| Compound | Space group | Case | measured | Functional | Result |
|---|---|---|---|---|---|
| Li₂CuAlP₂ | P-4m2, tetragonal | - | - | HSE06 | calculated band gap 1.46 eV |
| K2PdCl4 | P4/mmm | - | volume 28.77 Å³/atom (diffraction) | HSEsol | volume 28.7 Å³ per atom |
| CsLuS₂ | R-3m, rhombohedral | - | - | the RPA on the volume (on PBE's orbitals) | volume by the RPA 27.68 Å³ per atom |
| TmBS3 | P63/m | - | - | r2SCAN | energy of formation -1.33 eV per atom |
| Ti₂Ta₇O₉ | P4/mmm, tetragonal | - | - | PBE | energy of formation -2.11 eV per atom |
| CrNbVO₆ | P4₂nm, tetragonal | - | - | r2SCAN | calculated least direct gap 0.46 eV |
| Ba₃TeO₄Cl₂ | Amm2, orthorhombic | - | - | AFQMC on cohesion (against r²SCAN) | correction by AFQMC to the cohesive energy -0.05 eV per atom |
| orthorhombic LuFeO₃ | Pnma, orthorhombic | compare: mixture | volume 10.94 Å³/atom (diffraction) | LDA | volume in LDA 9.54 Å³ per atom; formation energy in LDA -2.693 eV per atom; largest moment on an atom in LDA 0.91 μB |